Computed values

| compound | space group | case | theory | remark | result | observed |
|---|---|---|---|---|---|---|
| Rb<sub>2</sub>NaBiCl<sub>6</sub> | P4/mmm, #123 | -1% biaxial strain in the (001) plane | PBE | - | lattice constant a 5.407 Å; lattice constant c 11.48 Å; density 3.046 g/cm³; mean distance to the nearest neighbour 2.834 Å; shortest distance from Cl to its first shell of neighbours 2.680 Å; longest distance from Cl to its first shell of neighbours 2.704 Å | - |
| Pt<sub>3</sub>Ga<sub>7</sub> | Im-3m, #229 | - | LDA | - | lattice constant a 8.699 Å; density 10.83 g/cm³; mean distance to the nearest neighbour 2.552 Å | a = 8.799 Å (Ir3Sn7 type (D8f)) |
| Ba<sub>2</sub>FeNbO<sub>6</sub> | P4/mmm, #123 | started as P4/mmm | r²SCAN | not the ground state | lattice constant a 4.034 Å; lattice constant c 8.268 Å; density 6.412 g/cm³; mean distance to the nearest neighbour 2.150 Å; shortest distance from Fe to another atom 2.017 Å | - |
| Bi3Sb | Cm | +2.25% uniaxial strain along [100] | PBE | - | lattice constant a 8.605 Å; lattice constant b 4.528 Å; lattice constant c 7.807 Å; density 8.614 g/cm³; mean distance to the nearest neighbour 3.042 Å; shortest distance from Sb to its first shell of neighbours 3.017 Å | - |
| anatase HfO<sub>2</sub> | I4<sub>1</sub>/amd, #141 | -3% biaxial strain in the (001) plane | PBE | - | lattice constant a 3.885 Å; lattice constant c 11.01 Å; density 8.416 g/cm³; mean distance to the nearest neighbour 2.028 Å; shortest distance from O to its first shell of neighbours 2.028 Å; longest distance from O to its first shell of neighbours 2.167 Å | unstrained HfO2 (phase not stated): density 10.2 g/cm³ |
| BiNbSe2Te2 | P-6m2 | - | PBE+D3(BJ) | - | lattice constant a 3.511 Å; lattice constant c 14.07 Å; density 7.907 g/cm³; mean distance to the nearest neighbour 2.894 Å | - |
| CoFe | C2/m, #12 | +3% uniaxial strain along [010] | PBE | - | lattice constant a 4.890 Å; lattice constant b 8.241 Å; lattice constant c 4.887 Å; density 8.255 g/cm³; mean distance to the nearest neighbour 2.437 Å; shortest distance from Co to its first shell of neighbours 2.425 Å | unstrained CoFe (wairauite, Pm-3m): density 8.23 g/cm³ (calculated from X-ray cell) |
| Co3Pd | Imm2 | no spin | PBEsol | - | lattice constant a 2.537 Å; lattice constant b 8.135 Å; lattice constant c 4.326 Å; density 10.53 g/cm³; mean distance to the nearest neighbour 2.452 Å | - |
| Y<sub>4</sub>AsO<sub>4</sub>Cl | P2/m, #10 | -1% uniaxial strain along [010] | r²SCAN | - | lattice constant a 6.629 Å; lattice constant b 3.801 Å; lattice constant c 6.798 Å; density 5.138 g/cm³; mean distance to the nearest neighbour 2.375 Å; shortest distance from Y to its first shell of neighbours 2.222 Å | - |
| rutile SnO<sub>2</sub> | - | - | PBEsol | - | lattice constant a 4.777 Å; lattice constant c 3.221 Å; density 6.807 g/cm³; mean distance to the nearest neighbour 2.070 Å | a = 4.73, c = 3.18 Å (cassiterite), density 7 g/cm³ (288 to 298 K) |
| MoCr<sub>2</sub>Tl<sub>12</sub> | Cm, #8 | - | PBE | - | lattice constant a 5.884 Å; lattice constant b 24.36 Å; lattice constant c 5.920 Å; β of the conventional cell 108.0 ° | - |
| YSc<sub>6</sub>InN<sub>8</sub> | Cmmm, #65 | +3% biaxial strain in the (001) plane | PBE | - | lattice constant a 6.687 Å; lattice constant b 9.498 Å; lattice constant c 6.407 Å; density 4.779 g/cm³; mean distance to the nearest neighbour 2.298 Å; shortest distance from Sc to its first shell of neighbours 2.253 Å | - |
| Sn3Ge5 | P3m1 | - | PBEsol | - | lattice constant a 4.238 Å; lattice constant c 13.93 Å; density 5.513 g/cm³; mean distance to the nearest neighbour 2.542 Å | - |
| SnSe<sub>2</sub> | - | nanosheet | PBE | - | lattice constant a 3.869 Å; mean distance to the nearest neighbour 2.745 Å; height between the outermost atoms 3.192 Å; shortest distance from Se to its first shell of neighbours 2.745 Å; longest distance from Se to its first shell of neighbours 2.745 Å | - |
| Ca2ZnN2 | I4/mmm | -2.4% uniaxial strain along [110] | PBE | - | lattice constant a 3.563 Å; lattice constant c 12.63 Å; density 3.596 g/cm³; mean distance to the nearest neighbour 2.069 Å; shortest distance from Ca to its first shell of neighbours 2.414 Å; longest distance from Ca to its first shell of neighbours 2.567 Å | unstrained Ca2ZnN2 (I4/mmm): a = 3.583, c = 12.658 Å |
| NbWMo<sub>2</sub>Se<sub>8</sub> | Pmm2, #25 | - | PBE+D3(BJ) | - | lattice constant a 3.317 Å; lattice constant b 12.61 Å; lattice constant c 5.746 Å; density 7.600 g/cm³; mean distance to the nearest neighbour 2.538 Å; shortest distance from Mo to its first shell of neighbours 2.534 Å | - |
| TiSn<sub>3</sub>S<sub>7</sub>Te | R3m, #160 | - | PBE | - | lattice constant a 7.683 Å; lattice constant c 17.49 Å; density 4.213 g/cm³; mean distance to the nearest neighbour 2.553 Å; shortest distance from Te to its first shell of neighbours 2.919 Å; longest distance from Te to its first shell of neighbours 2.919 Å | - |
| TaNb<sub>2</sub>C<sub>3</sub> | P-3m1, #164 | +1.2% uniaxial strain along [0001] | PBE | - | lattice constant a 3.158 Å; lattice constant c 7.861 Å; density 9.849 g/cm³; mean distance to the nearest neighbour 2.239 Å; shortest distance from C to its first shell of neighbours 2.236 Å; longest distance from C to its first shell of neighbours 2.259 Å | - |
| K5NBr2 | P4/mmm | - | PBE | - | lattice constant a 4.855 Å; lattice constant c 11.78 Å; density 2.209 g/cm³; mean distance to the nearest neighbour 3.159 Å; shortest distance from K to its first shell of neighbours 2.912 Å; longest distance from K to its first shell of neighbours 3.931 Å | - |
| BiNbTe4 | Imma | - | r²SCAN | - | lattice constant a 7.671 Å; lattice constant b 8.896 Å; lattice constant c 12.18 Å; density 6.491 g/cm³; mean distance to the nearest neighbour 2.863 Å | - |
| Ni<sub>3</sub>Cu<sub>3</sub>InBi | Pm, #6 | - | PBEsol | - | lattice constant a 4.897 Å; lattice constant b 4.221 Å; lattice constant c 5.288 Å; density 10.49 g/cm³; mean distance to the nearest neighbour 2.551 Å; β of the conventional cell 90.12 ° | - |
| Mn3Pt | P-4m2 | -1.5% biaxial strain in the (001) plane | PBEsol | - | lattice constant a 3.605 Å; lattice constant c 3.806 Å; density 12.08 g/cm³; mean distance to the nearest neighbour 2.551 Å; shortest distance from Mn to its first shell of neighbours 2.549 Å; longest distance from Mn to its first shell of neighbours 2.677 Å | - |
| half-Heusler MnCoSb | F-43m | - | PBEsol | - | lattice constant a 5.861 Å; density 7.776 g/cm³; mean distance to the nearest neighbour 2.538 Å | a = 5.9 Å (cubic fluorite-like) |
| Zr<sub>2</sub>TiSiO<sub>8</sub> | Cmmm, #65 | - | PBE | - | lattice constant a 6.557 Å; lattice constant b 6.649 Å; lattice constant c 6.142 Å; density 4.792 g/cm³; mean distance to the nearest neighbour 1.903 Å | - |
| half-Heusler YPdBi | - | - | PBE | - | lattice constant a 6.724 Å; density 8.832 g/cm³; mean distance to the nearest neighbour 2.912 Å | a = 6.638 Å (half-Heusler C1b, powder XRD) |
| NiAl<sub>3</sub> | I4/mmm, #139 | - | PBE | - | lattice constant a 3.840 Å; lattice constant c 7.740 Å; density 4.064 g/cm³; mean distance to the nearest neighbour 2.715 Å | NiAl3 (Pnma): density 3.957 g/cm³ (X-ray) |
| Mn<sub>3</sub>FePd<sub>3</sub>Ni | Imm2, #44 | -3% uniaxial strain along [100] | PBEsol | not the ground state | lattice constant a 3.807 Å; lattice constant b 3.926 Å; lattice constant c 14.27 Å; density 9.319 g/cm³; mean distance to the nearest neighbour 2.584 Å; shortest distance from Mn to its first shell of neighbours 2.554 Å | - |
| Ba2LuVO6 | Fm-3m | - | PBE+U | - | lattice constant a 8.241 Å | - |
| MoTiS<sub>4</sub> | P-3m1, #164 | -1.5% biaxial strain in the (0001) plane | PBE+D3(BJ) | - | lattice constant a 3.170 Å; lattice constant c 23.85 Å; density 4.353 g/cm³; mean distance to the nearest neighbour 2.397 Å; shortest distance from S to its first shell of neighbours 2.389 Å; longest distance from S to its first shell of neighbours 2.403 Å | - |
| ScGaAlN<sub>3</sub> | I4mm, #107 | -1% biaxial strain in the (001) plane | PBEsol | - | lattice constant a 3.018 Å; lattice constant c 12.73 Å; density 5.263 g/cm³; mean distance to the nearest neighbour 2.038 Å; shortest distance from Sc to its first shell of neighbours 2.136 Å; longest distance from Sc to its first shell of neighbours 2.208 Å | - |
| trigonal Ge₃SSeTe | P3m1, trigonal | - | PBE | - | lattice constant a 4.010 Å; lattice constant c 10.42 Å; density 5.226 g/cm³; mean distance to the nearest neighbour 2.695 Å; shortest distance from Se to its first shell of neighbours 2.682 Å; longest distance from Se to its first shell of neighbours 3.119 Å | - |
| BC8 Ge | - | - | PBEsol | - | lattice constant a 6.949 Å; density 5.750 g/cm³; mean distance to the nearest neighbour 2.456 Å; shortest distance from Ge to its first shell of neighbours 2.456 Å; longest distance from Ge to its first shell of neighbours 2.498 Å | a = 6.932 Å (BC8, 298 K, metastable, recovered from high pressure, powder X-ray diffraction), density 5846 kg/m³ (δ, cubic, metastable, decompressed from high pressure) |